- Ga₆GdNa (P4/mmm): r2SCAN+D3(BJ) magnetic moment 0.9 μB per atom
- cubic SrF₂: HSE06+SOC calculated minimum direct energy gap 8.870 eV
- AlInN₂ (P3m1), -1% (0001) biaxial strain: PBE softest optical mode frequency at q = 0 (negative if unstable) 141.8 1/cm
- In₂Ni₇K₄ (R3̄m): PBE magnetic moment 0.0 μB per atom
- AlB₃N₄ (Pm): rev-vdW-DF2 V/N 8 Å^3/atom
- Pd₂Si (P6₃/mmc), pressure: 16 GPa: PBE V/N 13 Å^3/atom; vs observed: Pd2Si (P-62m) at ambient pressure: volume = 13.94 Å³/atom (diffraction)
- rock-salt KF, +1.6% (001) biaxial strain: PBE0@PBE calculated E_gap 9.0 eV; vs observed: unstrained KF (Fm-3m): band gap = 10.8 eV
- NbMo3SSe7 (P3m1): PET-MAD-S 1.6 (machine-learned potential) (remark: doubtful: it includes the strain energy of another functional's geometry) E_form -0.8 eV per atom
- TiZr₃S₄Se₄ (P3m1): r2SCAN0 (remark: doubtful: the step to a band edge, which was taken from another method's bands, may not hold here) calculated minimum direct energy gap 1.789 eV
- HfGe2 (Cmcm): SevenNet-0 (machine-learned potential) V/N 18 Å^3/atom; vs observed: volume = 18.03 Å³/atom (diffraction)
- NaLaTi2O6 (I-42m), +2.4% biaxial strain in the (100) plane: HSE06 calculated E_gap 3.3 eV
- Al₅P₃As₂ (I4̄m2), -2.25% (110) biaxial strain: PBEsol softest optical mode frequency at q = 0 (negative if unstable) 77.17 1/cm
- InTe₂ (P3̄m1), +1% (001) biaxial strain: PET-MAD-S 1.6 (machine-learned potential) V/N 31 Å^3/atom
- SnCdS₃ (R3m), +3% [11̄00] uniaxial strain: LDA V/N 21 Å^3/atom
- V3Si (Pm-3n), on the lattice of Cr3Si: PBE density of electronic states g(E) within roughly 0.2 eV on either side of the Fermi level 1.390 states/eV per atom
- Pt₂Mn₅Re (Amm2), -2.4% uniaxial deformation along [001], cell otherwise fixed: PBEsol mean distance to the closest neighbouring atom 2.410 Å, shortest Pt–neighbor distance in the first coordination shell 2.491 Å, d_max from Pt to its first coordination shell 2.641 Å